{"compound": "monoclinic BiNaO2", "space_group": "C2/c, no. 15", "method": "PBE", "formation energy from the elements [eV per atom]": -1.35}
{"compound": "tetragonal PbTeO3", "method": "HSE06", "calculated smallest valence-to-conduction band separation at the same k-point [eV]": 4.14}
{"compound": "monoclinic GdBO3", "space_group": "P21/c, no. 14", "observed": "GdBO3 (C2/c): saturation moment per atom 1.32 μB (powder, 2 K, magnetisation saturated in 9 T)", "method": "r2SCAN", "magnetic moment [μB/atom]": 0.00}
{"compound": "Cu3Au-type Ir3Ti", "method": "PBE", "incompressibility [GPa]": 297}
{"compound": "monoclinic NaAsS2", "space_group": "C2/c, no. 15", "observed": "NaAsS2 (P21/c): volume 23.00 Å³/atom (diffraction)", "method": "PBE", "volume [Å^3/atom]": 23.4}
{"compound": "NaCdAuO2", "space_group": "C2/m", "method": "r2SCAN+rVV10", "magnetic moment [μB/atom]": 0.00}
{"compound": "cubic BeNi2Si", "space_group": "Fm-3m, no. 225", "method": "PBE", "formation energy from the elements [eV per atom]": -0.52}
{"compound": "tetragonal TiLiF4", "space_group": "I41/a, no. 88", "method": "HSE06", "bandgap calculated with the HSE06 hybrid functional [eV]": 3.62}
{"compound": "TlAg2CuTe2", "space_group": "P-1", "method": "r2SCAN+rVV10", "crystallographic density Dx [g cm⁻³]": 8.19, "energy of cohesion [eV per atom]": 3.11}
{"compound": "HfNF", "space_group": "P21/c", "method": "r2SCANh", "calculated energy gap [eV]": 3.62}
{"compound": "tetragonal Ta2NaKO6", "space_group": "I4/mmm, no. 139", "method": "r2SCAN", "formation energy from the elements [eV per atom]": -2.90}
{"compound": "monoclinic Ge5As4", "space_group": "C2/m, no. 12", "method": "r2SCAN", "crystallographic density Dx [g cm⁻³]": 4.65, "E_compound − E_competing phases [meV atom⁻¹]": 21, "energy of cohesion [eV per atom]": 3.46}
{"compound": "rhombohedral Au2CsAs", "space_group": "R-3m, no. 166", "method": "r2SCAN", "formation energy from the elements [eV per atom]": -0.42}
{"compound": "Cs3AuPbGe3", "space_group": "P21/m", "method": "r2SCAN+rVV10", "calculated energy gap [eV]": 0.91}
{"compound": "monoclinic BaFe2O4·H2O", "space_group": "Cm, no. 8", "method": "r2SCAN+rVV10", "formation energy from the elements [eV per atom]": -1.84}
{"compound": "Ba2AlRuO6", "space_group": "P4/mmm", "method": "r2SCAN", "maximum on-site magnetic moment [Bohr magnetons]": 1.38, "saturation magnetization [T]": 0.00, "energy gain of the FM state over the most stable alternative spin configuration [meV per magnetic atom]": -132}
{"compound": "rhombohedral WN", "space_group": "R-3m, no. 166", "observed": "WN (phase not stated): density 15940 kg/m³", "method": "PBE", "crystallographic density Dx [g cm⁻³]": 10.29, "energy of cohesion [eV per atom]": 6.83, "density of states at the Fermi level [per eV per atom]": 0.33}
{"compound": "monoclinic HgTl2O2", "space_group": "C2/m, no. 12", "method": "r2SCAN+rVV10", "modulus of elasticity in shear [GPa]": 10.3, "tensile modulus [GPa]": 26.9}
{"compound": "tetragonal AlNiLiGe", "space_group": "I4/mmm, no. 139", "method": "r2SCAN", "volume [Å^3/atom]": 12.9}
{"compound": "hexagonal Y2CBr", "space_group": "P63/mmc, no. 194", "method": "r2SCAN", "calculated energy gap [eV]": 0.00}
{"compound": "cubic LuNaCs2H6", "space_group": "Fm-3m, no. 225", "method": "PBE", "incompressibility [GPa]": 17}
{"compound": "BaHf2O5", "space_group": "Cmmm", "method": "r2SCAN", "volume [Å^3/atom]": 14.1}
{"compound": "BaSb2O6", "space_group": "P-31m", "method": "DD-r2SCANH with spin-orbit coupling", "lowest direct band-to-band transition energy minus band gap in DD-r2SCANH [eV]": 0.03}
{"compound": "rhombohedral HfSc2C2Cl2", "space_group": "R-3m, no. 166", "method": "r2SCAN+rVV10", "magnetic moment [μB/atom]": 0.00}
{"compound": "trigonal Al2MgTe2Cl2", "space_group": "P3m1, no. 156", "method": "r2SCAN+rVV10", "crystallographic density Dx [g cm⁻³]": 3.46, "energy of cohesion [eV per atom]": 3.58}
{"compound": "orthorhombic AlBe2CuSe4", "space_group": "Cmc21, no. 36", "method": "HSE06", "formation energy from the elements [eV per atom]": -0.84}
{"compound": "rhombohedral TlCs4Br5", "space_group": "R-3m, no. 166", "method": "HSE06", "calculated smallest valence-to-conduction band separation at the same k-point [eV]": 5.13}
{"compound": "orthorhombic PbCaBa2H2", "space_group": "Cmcm, no. 63", "method": "PBE", "calculated smallest valence-to-conduction band separation at the same k-point [eV]": 0.25}
{"compound": "CaFeF6", "space_group": "P-1", "method": "r2SCAN+U", "formation energy from the elements [eV per atom]": -2.90}
{"compound": "monoclinic Sn2MgF6", "space_group": "C2/c, no. 15", "method": "r2SCAN", "volume [Å^3/atom]": 20.2}
{"compound": "CsPbScO4", "space_group": "P21/m", "method": "r2SCAN+rVV10", "modulus of elasticity in shear [GPa]": 25, "tensile modulus [GPa]": 65}
{"compound": "monoclinic Ba2NaIO6", "space_group": "P21, no. 4", "method": "PBE", "formation energy from the elements [eV per atom]": -1.67}